DFT results

Calculations on Ra2ZrSnO6 [Fm-3m] ((001) in-plane biaxial strain of +2%, no out-of-plane cell relaxation) with DFT (PBEsol) (remark: without LO-TO splitting) yield a maximum zone-center phonon frequency (no LO-TO splitting) of 687 cm-1. Calculations on SrCaAu2Ga2 [P-3m1] (+0.75% uniaxial strain along [1-100]) with hybrid DFT (HSE06) (remark: without LO-TO splitting) yield a maximum zone-center phonon frequency (no LO-TO splitting) of 206 cm-1. Calculations on ordered Ta0.5Nb0.5Bi [Pmm2] ((010) in-plane biaxial strain of +2%, no out-of-plane cell relaxation) with DFT (r2SCAN) (remark: without LO-TO splitting) yield a maximum zone-center phonon frequency (no LO-TO splitting) of 190 cm-1. Calculations on TaAlCo4 [F-43m] with hybrid DFT (HSE06) (remark: without LO-TO splitting) yield a maximum zone-center phonon frequency (no LO-TO splitting) of 407 cm-1. Calculations on VPt [P4/mmm] (+1% uniaxial strain along [001]) with PET-OMat-S (machine-learned potential) (remark: without LO-TO splitting) yield a maximum zone-center phonon frequency (no LO-TO splitting) of 213 cm-1. Calculations on YRuZn2 [I4/mmm] with DFT (PBEsol) (remark: without LO-TO splitting) yield a maximum zone-center phonon frequency (no LO-TO splitting) of 241 cm-1. With HISS+SOC, we obtain for Pt3Pb [Pm-3m] (fixed Pt3Al cell) (remark: without LO-TO splitting) a maximum zone-center phonon frequency (no LO-TO splitting) of 233 cm-1. Calculations on Al2B3As3Sb2 [Imm2] with DFT (r2SCAN) (remark: without LO-TO splitting) yield a maximum zone-center phonon frequency (no LO-TO splitting) of 601 cm-1. Calculations on NiSi2 [Fm-3m] (+0.75% biaxial strain in the (110) plane) with DFT (r2SCAN) (remark: without LO-TO splitting) yield a maximum zone-center phonon frequency (no LO-TO splitting) of 336 cm-1. Calculations on LaNiAs [P6_3/mmc] with DFT (PBEsol) (remark: without LO-TO splitting) yield a maximum zone-center phonon frequency (no LO-TO splitting) of 239 cm-1. Calculations on TiNbMoAl [P4mm] ([001]–[110] shear strain: +1.8%) with DFT (PBEsol) (remark: without LO-TO splitting) yield a maximum zone-center phonon frequency (no LO-TO splitting) of 315 cm-1. With PET-OMat-S+D3(BJ) (machine-learned potential), we obtain for Cd3ZnSTe3 [P3m1] (remark: without LO-TO splitting) a maximum zone-center phonon frequency (no LO-TO splitting) of 269 cm-1. With PET-MAD-S 1.6 (machine-learned potential), we obtain for MgTa2Sn [P4/mmm] (remark: without LO-TO splitting) a maximum zone-center phonon frequency (no LO-TO splitting) of 313 cm-1. With DFT (r2SCAN), we obtain for Ag2VPO6 [C2/m] (biaxially strained by +2% in the (010) plane) (remark: without LO-TO splitting) a maximum zone-center phonon frequency (no LO-TO splitting) of 1053 cm-1. With r²SCAN+D3(BJ), we obtain for SbBr3 [P-1] (under 3 GPa) (remark: without LO-TO splitting) a maximum zone-center phonon frequency (no LO-TO splitting) of 206 cm-1. Calculations on Rb3CdH5 [I4/mcm] (biaxially strained by +1.6% in the (001) plane) with DFT (r2SCAN) (remark: without LO-TO splitting) yield a maximum zone-center phonon frequency (no LO-TO splitting) of 1427 cm-1. Calculations on LaInO3 [P6_3/mmc] with DFT (PBEsol) (remark: without LO-TO splitting) yield a maximum zone-center phonon frequency (no LO-TO splitting) of 619 cm-1. With DFT (PBEsol), we obtain for Al6P5As [C222] (remark: without LO-TO splitting) a maximum zone-center phonon frequency (no LO-TO splitting) of 442 cm-1. Calculations on SrIrNiB2 [I-4m2] with MACE-MPA-0 (machine-learned potential) (remark: without LO-TO splitting) yield a maximum zone-center phonon frequency (no LO-TO splitting) of 529 cm-1. Calculations on LaSrMg4 [F-43m] with DFT (PBEsol) (remark: without LO-TO splitting) yield a maximum zone-center phonon frequency (no LO-TO splitting) of 280 cm-1. With DFT (r2SCAN), we obtain for BeTe [F-43m] ([110]–[001] shear strain: +6.75%) (remark: without LO-TO splitting) a maximum zone-center phonon frequency (no LO-TO splitting) of 479 cm-1. Measurements on BeTe (F-43m) find a highest zone-centre phonon of 461 cm⁻¹ (film, Raman scattering). Calculations on BeZnGe2As4 [I-4] ([100]–[001] shear strain: +2.25%) with DFT (PBEsol) (remark: without LO-TO splitting) yield a maximum zone-center phonon frequency (no LO-TO splitting) of 520 cm-1. Calculations on In2BiSbSe4 [P2/m] with DFT (LDA) (remark: without LO-TO splitting) yield a maximum zone-center phonon frequency (no LO-TO splitting) of 139 cm-1. Calculations on trigonal BaSi2 [P-3m1] (+1.5% biaxial strain in the (10-10) plane, other dimensions held) with DFT (PBEsol) (remark: without LO-TO splitting) yield a maximum zone-center phonon frequency (no LO-TO splitting) of 401 cm-1. In experiments on BaSi2 (orthorhombic, Pnma), the highest zone-centre phonon is 486 cm⁻¹ (film, Raman microscopy).